PBEsol run on FeB2 (Pnma), P = 5 GPa finished: volume = 7 Å³ per atom [experiment: FeB2 (P6/mmm) at ambient pressure: volume 8.12 Å³/atom (diffraction)]
MACE-MPA-0 (machine-learned potential) run on NiPtSi (P3m1), uniaxial strain ε = +3.6% along [1-100] finished: volume = 14 Å³ per atom
PBEsol run on MnAlPb (Pnma) finished: volume = 19 Å³ per atom
optB88-vdW run on Ti2ZrScP2 (I4mm) finished: volume = 17 Å³ per atom
PET-MAD-S 1.6 (machine-learned potential) run on Nb2W3Ta2 (R-3m) finished: volume = 17 Å³ per atom
PBEsol+D3 run on ferroelectric NaNO2, P = 10 GPa finished: volume = 10 Å³ per atom [experiment: NaNO2 (Imm2) at ambient pressure: volume 13.92 Å³/atom (diffraction)]
r2SCAN run on CuAgB2S2Se2 (C2) finished: volume = 17 Å³ per atom
HSE06 run on ordered W0.5Mo0.5Si1.75Ge0.25 (I4mm) finished: volume = 13 Å³ per atom
r2SCAN run on Ga2PN (P-4m2) finished: volume = 15 Å³ per atom
r2SCAN+D3(BJ) run on 1T-SnSe2 (P-3m1), P = 4 GPa finished: volume = 24 Å³ per atom [experiment: SnSe2 (P-3m1) at ambient pressure: volume 25.73 Å³/atom (diffraction)]
r2SCAN run on TaTlSr2O6 (Fm-3m) finished: volume = 14 Å³ per atom
GAM run on Au4Pd4Ge (I4/mmm) finished: volume = 17 Å³ per atom